We ran PBE0@PBE on a 2D sheet of trigonal PbBr2 (P-3m1) (2 layers) and found that its calculated minimum direct band gap is 4.354 eV. As measured, bulk PbBr2 (Pnma) has an optical gap of 3.97 eV (8 K, polarized reflectance). When trigonal TiSiC2 (11-20) (P3m1) (9.7 Å film) is calculated with HSEsol, the calculated minimum direct band gap is 1.723 eV. We ran PBEsol on monoclinic Sn2Ge2Se3Te (Pm) and found that its calculated minimum direct band gap is 0.551 eV. We ran PBEsol on the (100) surface of BaSrO4 (Pmn21) (10.1 Å film) and found that its calculated minimum direct band gap is 2.546 eV. When cubic Sr2FeH6 (111) (Fm-3m) (8.6 Å film) is calculated with HSE06 (remark: doubtful), the calculated minimum direct band gap is 2.740 eV. We ran PBE0@PBE on orthorhombic GaAl2P2N (Imm2) and found that its calculated minimum direct band gap is 2.228 eV. We ran HSE06@PBE on a sheet of Sb6SSe2Te6 (Cm) (2 layers) and found that its calculated minimum direct band gap is 0.700 eV. We ran HSE06 on orthorhombic Ga2S3 (100) (Imm2) (12.6 Å film) and found that its calculated minimum direct band gap is 3.090 eV. Experiment gives bulk Ga2S3 (Cc) a band gap of 3.4 eV. When rhombohedral SrZrO2 (R3m) is calculated with HSE06, the calculated minimum direct band gap is 1.158 eV. When the (11-20) surface of MgCdZn2S4 (P3m1) (9.9 Å film) is calculated with PBE, the calculated minimum direct band gap is 2.239 eV. We ran HSE06@PBE on monoclinic Si (C2/m) and found that its calculated minimum direct band gap is 1.084 eV. Experimentally, Si (Fd-3m) has a smallest direct gap of 3.3 eV (298 K). When the (111) surface of Ca2OsH6 (Fm-3m) (12.4 Å film) is calculated with PBE0@PBE, the calculated minimum direct band gap is 4.646 eV. We ran PBEsol on rhombohedral InGaS3 (R3c) and found that its calculated minimum direct band gap is 0.539 eV. Experiment gives InGaS3 (P61) a band gap of 2.73 eV (imaging spectroscopic ellipsometry). We ran HSE06 on a (001) film of RbBH4 (about 10 Å thick (on the ordered crystal's own axes), with F for the outermost H) and found that its calculated minimum direct band gap is 6.756 eV. When monoclinic Ge2SiN4 (010) (P21/m) (7.6 Å film) is calculated with HSE06@PBE, the calculated minimum direct band gap is 2.174 eV. When tetragonal Rb2CaH4 (001) (I4/mmm) (7.3 Å film) is calculated with PBEsol, the calculated minimum direct band gap is 2.949 eV.